Task: estimate the HSE06@PBE result for LiF (space group I4/mmm).
Answer: calculated smallest direct gap 9.802 eV
Measurements on LiF (Fm-3m) find a band gap of 14.2 eV (single crystal, direct).

Task: estimate the PBEsol+D3 result for Mg2SeTe (space group Pmn2_1).
Answer: calculated smallest direct gap 2.084 eV

Q: What does PBE0@PBE give for Ba3ZrHf2O9 (space group P4/mmm) (lattice parameters set to Pb3ZrHf2O9 values)?
A: The calculated smallest direct gap is 6.147 eV.

Task: estimate the HSE result for YGaAl2N4 (space group P3m1).
Answer: calculated smallest direct gap 3.520 eV

Task: estimate the GGA-PBE result for PbCdS2 (space group I4/mcm).
Answer: calculated smallest direct gap 0.170 eV

Task: estimate the r2SCAN+D3(BJ) result for GaB3N3P (space group P3m1) (lattice parameters set to AlB3N3P values).
Answer: calculated smallest direct gap 0.850 eV

Q: What does HSE06@PBE give for K3TaO8 (space group I-42m) (+1.5% biaxial (001) strain at constant perpendicular cell length)?
A: The calculated smallest direct gap is 5.733 eV.

Task: estimate the r²SCAN result for YSc2N3 (space group Immm).
Answer: calculated smallest direct gap 0.957 eV

Task: estimate the HSE result for YLuSi2O7 (space group C2/m) (remark: doubtful).
Answer: calculated smallest direct gap 4.757 eV

Task: estimate the GGA-PBEsol result for Ba2SrTi3O9 (space group Cmm2).
Answer: calculated smallest direct gap 2.125 eV

Q: What does PBEsol0 give for Al2NP (space group R3m)?
A: The calculated smallest direct gap is 0.780 eV.

Task: estimate the GW (G0W0@PBE) result for α-quartz SiO2 (space group P3121) (+2.25% biaxial strain in the (0001) plane).
Answer: calculated smallest direct gap 9.122 eV
Measurements on unstrained SiO2 (P42/mnm) find an optical gap of 8.75 eV (single crystal, 290 K, optical absorption threshold).

Task: estimate the GGA-PBE result for Ga4Al3As7 (space group Cm) (Cm site ordering, fraction of unlike pairs = 43%).
Answer: calculated smallest direct gap 0.782 eV

Task: estimate the HSE06@PBE result for rhombohedral BiAlO3.
Answer: calculated smallest direct gap 4.007 eV

Task: estimate the GGA-PBE result for TaNbO5 (space group Immm).
Answer: calculated smallest direct gap 2.063 eV

Task: estimate the HSE03 result for GeSi3O8 (space group C2).
Answer: calculated smallest direct gap 6.106 eV

Q: What does PBEsol0 give for SnSi5C6 (space group R3)?
A: The calculated smallest direct gap is 4.201 eV.

Q: What does TASK give for SnGeSeTe (space group Pm) (at 1 GPa)?
A: The calculated smallest direct gap is 0.960 eV.

Task: estimate the revPBE result for SrTiO3 (space group Amm2) (+3% [001] uniaxial strain, lateral dimensions fixed).
Answer: calculated smallest direct gap 2.848 eV
In the lab, unstrained SrTiO3 (Pm-3m) shows a smallest direct gap of 3.85 eV (spectroscopic ellipsometry at room temperature).

Task: estimate the HSE result for ScTaO4 (space group I-4m2) (+3% [100] uniaxial strain, lateral dimensions fixed).
Answer: calculated smallest direct gap 4.360 eV

Q: What does r²SCAN give for greenockite (CdS) (+2% biaxial (10-10) strain at constant perpendicular cell length)?
A: The calculated smallest direct gap is 1.377 eV.
Experimentally, unstrained CdS (P63mc) has a band gap of 2.4 eV (295 K).

Q: What does HSE06@PBE give for RbCdF3 (space group Pm-3m)?
A: The calculated smallest direct gap is 6.599 eV.

Q: What does PBE0@PBE give for Cd5HgS2Se4 (space group P3m1)?
A: The calculated smallest direct gap is 1.692 eV.

Q: What does HSE give for alpha-cristobalite GeO2?
A: The calculated smallest direct gap is 4.949 eV.
Experimentally, GeO2 (rutile, P42/mnm) has a band gap of 4.68 eV (10 K, optical absorption).